| crystal | symmetry | system | functional | atomic volume [Å³/atom] | measured |
|---|---|---|---|---|---|
| TiSrO3 | Imma | (001) biaxial strain, ε = -1.6% | MACE-MPA-0 (machine-learned potential) | 12 | unstrained TiSrO3 (Pm-3m): volume = 11.91 Å³/atom (diffraction) |
| Al3InN4 | P3m1 | - | PET-OMat-S (machine-learned potential) | 12 | - |
| Mg4Ba | I4/mmm | - | PBEsol | 31 | - |
| Pb2SnCdLi2 | R3m | - | PBEsol | 23 | - |
| rocksalt MoC | - | - | PBE | 10 | - |
| AlScIn2N4 | Cm | - | PET-MAD-S 1.6 (machine-learned potential) | 14 | - |
| Pb4S3Se | Cmmm | (001) biaxial strain, ε = -1.5% | PET-OMat-S (machine-learned potential) | 27 | - |
| AgIn | P3m1 | +1.6% biaxial strain in the (0001) plane | r²SCAN | 21 | - |
| Al3Rh | Pm-3m | [111] axis strained uniaxially by +1% | PBEsol | 14 | - |
| Zn2PCl | P3m1 | (0001) biaxial strain, ε = +1% | PBEsol+D3(BJ) | 21 | - |
| TiCo | P4/mmm | at 9 GPa | CHGNet 0.3.0 (machine-learned potential) | 12 | - |
| CrHfN2 | P-6m2 | - | SevenNet-l3i5 (machine-learned potential) | 10 | - |